First-principles data

formula & space group & method & remark & highest-frequency Γ mode without LO–TO splitting [cm-1] & experimental value \\
\hline
Sr$_2$La$_2$O$_5$ & #166 & r²SCAN & without LO-TO splitting & 481 & - \\
zircon-type LuVO4 & I41/amd & HSE & without LO-TO splitting & 945 & highest zone-centre phonon = 899 cm⁻¹ (Raman) \\